* K₂ReCl₆ (Fm3̄m, cubic), with the lattice vectors of K₂ReBr₆: PBE0@PBE maximum spin magnetic moment on a single atom 2.214 μ_B
* TaNb₅N₆ (C2/m, monoclinic), +2% (001) biaxial strain: DFT (PBEsol) (remark: doubtful) elastic strain energy 15.80 meV per atom
* Al₃AsSb₂ (Imm2, orthorhombic), -3% (001) biaxial strain: DFT (PBE) (remark: doubtful) static relative permittivity 12.9
* NbTaTe4 (P-6m2): PET-OMat-S (machine-learned potential) (remark: doubtful: it includes the strain energy of another functional's geometry) heat of formation -0.39 eV/atom
* GaAl₂B₃N₆ (P3m1, trigonal), under +3% shear between [112̄0] and [11̄00]: mBJ calculated band gap 4.48 eV
* Si4GeC3 (P-43m), +2% biaxial strain in the (001) plane: DFT (PBE) (remark: doubtful) DOS within ~0.2 eV of EF 0.114 states/eV per atom
* CrBr₂ (C2/m, monoclinic): DFT-LDA (remark: not the ground state) atomic volume 23.6 Å³/atom
* MnFeCoNi₅ (Pmm2, orthorhombic), +3.6% (001) biaxial strain: PET-OMat-S (machine-learned potential) atomic volume 11.4 Å³/atom
* Cu, -1.5% (110) biaxial strain: PET-OMAD-S (machine-learned potential) atomic volume 11.1 Å³/atom; vs experiment: unstrained Cu (Fm-3m): volume 11.81 Å³/atom (diffraction)
* Cd₃O₂Se (P3̄m1, trigonal): LAK heat of formation -1.00 eV/atom
* ZnO (P4₂/mnm, tetragonal): revPBE+D3(BJ) electron effective mass 0.17 m_0; vs experiment: ZnO (wurtzite, P63mc): electron mass 0.23 m_e (band mass, high-frequency limit, cyclotron resonance)
* PbSc2B2O7 (R32): vdW-DF-cx calculated band gap 4.10 eV
* 2H-ScCuO2 (P63/mmc): DFT (PBE) lowest zone-centre optic mode frequency (negative when imaginary) 52.78 cm-1, ⟨ε∞⟩ 5.860, polarization-averaged long-wavelength refractive index 2.421, birefringence Δn (ne − no) -0.152
* KBiNb₂O₆ (P4/mmm, tetragonal): SevenNet-l3i5 (machine-learned potential) VRH shear modulus G 37.17 GPa, Young's modulus E in the Hill approximation 103.3 GPa, elastic modulus C11 277.3 GPa, elastic modulus C12 101.3 GPa, elastic modulus C13 83.85 GPa, elastic modulus C33 303.2 GPa
* Ba₄Se₃O (Pm3̄m, cubic): DFT (PBE) direction-averaged hole mass mh (harmonic mean) 1.269 m_0, VRH shear modulus G 23.25 GPa, Young's modulus E in the Hill approximation 58.20 GPa, elastic modulus C11 84.81 GPa, elastic modulus C12 16.15 GPa
* HfTi₄Al₂N₇ (R3m, rhombohedral): DFT (PBE) ρ 6.429 g/cm³, mean nearest-neighbour (NN) spacing 2.102 angstrom, lattice constant a 2.999 angstrom, c-axis length 51.94 angstrom, avg. NN distance at the Al site (6 neighbors) 2.079 angstrom
* rock-salt SrTe (Fm3̄m, cubic), -0.8% (001) biaxial strain: PBEsol+SOC (remark: doubtful) electron effective mass 0.33 m_0
* PtNi₇Si₈ (Cm, monoclinic), uniaxial strain ε = +3% along [010]: r²SCAN+rVV10 atomic volume 12.3 Å³/atom
* ordered NiSi₀.₇₅Ge₀.₂₅ (Pm, monoclinic), (010)-plane biaxial strain: -3.6%, cell clamped out of plane: DFT (PBE) DOS within ~0.2 eV of EF 0.252 states/eV per atom, direction-averaged in-plane stress σip (positive for tension) -13.66 GPa
* ScCdInO4 (Imma), +3% uniaxial strain along [100]: DFT (r2SCAN) (remark: doubtful) direction-averaged hole mass mh (harmonic mean) 2.020 m_0
* CdI2-type HfS₂: vdW-DF-cx atomic volume 21.8 Å³/atom
* RbZn₄As₃ (P4/mmm, tetragonal): SCAN (remark: doubtful: it includes the strain energy of another functional's geometry) heat of formation -0.33 eV/atom
* YZnSi (P6̄2m, hexagonal): PW91 DOS within ~0.2 eV of EF 0.633 states/eV per atom
* LiLaNi₂F₈ (I422, tetragonal): PBE+U magnetization M 0.33 μB per atom
* ZnSnPbCl₆ (P312, trigonal), with the lattice vectors of CdSnPbCl₆: DFT (PBEsol) electron effective mass 0.33 m_0
* NiPd (P4mm, tetragonal): MEAM (force field) atomic volume 13.0 Å³/atom
* TiHfCN (P4/mmm, tetragonal), under uniaxial strain of +1.6% in the [001] direction, other dimensions fixed: PET-OMAD-S (machine-learned potential) (remark: without LO-TO splitting) ω_max(Γ) 623 cm-1
* AgCuS₂ (P2₁/c, monoclinic), -1.2% (001) biaxial strain: DFT (PBE) lattice constant a 5.510 angstrom, lattice constant b 4.707 angstrom, c-axis length 6.177 angstrom, ρ 4.978 g/cm³, mean nearest-neighbour (NN) spacing 2.323 angstrom, shortest center-to-vertex distance in the Ag coordination polyhedron 2.451 angstrom
* InGa₂As₂Sb (P3m1, trigonal): PET-OMat-S (machine-learned potential) VRH shear modulus G 25.26 GPa, Young's modulus E in the Hill approximation 64.14 GPa, elastic modulus C11 76.27 GPa, elastic modulus C12 28.48 GPa, elastic modulus C13 27.95 GPa, elastic modulus C33 98.94 GPa
* Ni₃Sn₂Sb₂ (C2/m, monoclinic), under +2.25% shear between [010] and [100]: DFT (PBEsol) mean nearest-neighbour (NN) spacing 2.570 angstrom, shortest center-to-vertex distance in the Ni coordination polyhedron 2.523 angstrom, longest Ni bond length in the first coordination shell 2.773 angstrom
* Li₂PbNP (P4/mmm, tetragonal): DFT (PBEsol) DOS within ~0.2 eV of EF 0.522 states/eV per atom
* NbMoRu₃Co₃ (Pm, monoclinic): SevenNet-l3i5 (machine-learned potential) bulk modulus B0 243 GPa